Computed values

formula  space group  case  functional  remark  result  expt.
NaMnF3  Pnma  -  DFT (PBE)  -  site-resolved spin magnetic moment of Mn 4.15 μB  -
filled skutterudite LaRu4P12  -  -  B3LYP  -  net magnetization 0.03 μB per atom  -
tetragonal mercury(I) fluoride (HgF)  I4/mmm, no. 139  -  SCAN  -  length of lattice vector a 3.673 Å; lattice parameter c 10.909 Å  a = 3.66, c = 10.9 Å (calomel type (D3_1))
monoclinic RbAuI3  C2/m, no. 12  -  r2SCAN, corrected for spin-orbit coupling  -  calculated minimum vertical gap between the valence and conduction bands 0.85 eV  -
hexagonal copper(I) hydride (CuH)  P63mc, no. 186  -  r2SCAN0  -  G_iso 40.1 GPa; isotropic Young's modulus 107 GPa; isotropic transverse contraction ratio 0.335; C11 161 GPa; C12 83.7 GPa; C13 80.8 GPa  -
orthorhombic lanthanum gallium oxide  -  -  RPBE, under hydrostatic pressure  -  bulk modulus 140 GPa  bulk modulus 172 GPa (isothermal equation of state from diffraction to 2.2 GPa)
B2 LaAg  -  -  hybrid DFT (HSE06)  -  mean atomic volume 28.4 A^3/atom  volume 26.58 Å³/atom (diffraction)
γ-CuI  F-43m  -  DFT (PBE)  -  maximum phonon frequency at Γ with the non-analytical term correction 138 cm-1; zone-centre longitudinal optic mode frequency 138 cm-1  zone-centre LO phonon 147 cm⁻¹ (zinc blende, 190 K, Raman)
pyrophanite (MnTiO3)  R-3  -  r2SCAN+D3  D3 may have made this false  mean atomic volume 10.9 A^3/atom  volume 10.89 Å³/atom (diffraction)
monoclinic Bi4O3(BO3)2  P21/c, no. 14  using r2SCAN+D4 cell and atomic positions  DFT (r2SCAN)  of the electrons alone, at long wavelengths  refractive index 2.24; n_max − n_min 0.0407  -
cubic Laves phase ZrMo2  -  -  r2SCAN+D3  -  net magnetization 0.00 μB per atom  -
pyrochlore yttrium dititanate  Fd-3m, no. 227  -  MS2  without LO-TO splitting  highest-frequency Γ mode without LO–TO splitting 781 cm-1  -
cubic silver metaantimonate (AgSbO3)  Fd-3m, no. 227  using the r²SCAN-relaxed structure  PBEsol-1/2  -  calculated minimum vertical gap between the valence and conduction bands 2.19 eV  band gap 2.3 eV (powder, spectroscopic ellipsometry)
monoclinic gallium(III) bromide (GaBr3)  P21/c, no. 14  -  B3LYP  it relaxed far from the starting structure  calculated minimum vertical gap between the valence and conduction bands 5.26 eV  -
wurtzite CdSe  P63mc  -  HSE06+D3  the highest polar mode's  νTO(Γ) 177 cm-1  zone-centre TO phonon 166 cm⁻¹ (wurtzite, A1 (E parallel to c))
monoclinic KSb  P21/c, no. 14  -  MS2  -  mean atomic volume 38.5 A^3/atom  volume 37.95 Å³/atom (diffraction)
corundum-type vanadium trioxide  -  -  r2SCAN+U  -  longitudinal sound speed cl 8.40 km s⁻¹; vT 4.46 km s⁻¹; Debye temp. 684 K  longitudinal speed of sound 7.517 km/s (α-Al2O3 type (trigonal), single crystal, 273 K, Hill average, ultrasonic pulse), transverse speed of sound 4.058 km/s (α-Al2O3 type (trigonal), single crystal, 273 K, Hill average, ultrasonic pulse), Debye temperature 625.2 K (α-Al2O3 type (trigonal), single crystal, 298 K, from elastic constants, from Hill average moduli, ultrasonic pulse)
B20 chromium monosilicide  -  -  optB86b-vdW  -  net magnetization 0.00 μB per atom  -
K3CdB5O10  P21/c  -  DFT-LDA  it relaxed far from the starting structure  calculated band gap Eg 3.97 eV  -
CdSb  Pbca  on the r2SCAN+rVV10 structure  DFT (r2SCAN)  of the electrons alone, at long wavelengths  refractive index 4.51; n_max − n_min 0.216  refractive index 4.57 (at 3000 nm, middle principal value, quoted from Zavetova)
KAsSe2  Cc  -  vdW-DF2  -  length of lattice vector a 8.080 Å; lattice parameter b 10.706 Å; lattice parameter c 13.416 Å; angle β between lattice vectors a and c 110.04 deg  -
goslarite (ZnSO4·7H2O)  -  -  vdW-DF2  -  mean atomic volume 9.4 A^3/atom  -
SiS2-type beryllium dibromide  -  -  MS2  -  mean atomic volume 30.4 A^3/atom  volume 26.77 Å³/atom (diffraction)
α-molybdic oxide  -  -  r2SCAN+D4  -  length of lattice vector a 13.993 Å; lattice parameter b 3.673 Å; lattice parameter c 3.912 Å  a = 13.853, b = 3.696, c = 3.961 Å (293 K, diffraction, on the paper's own axes)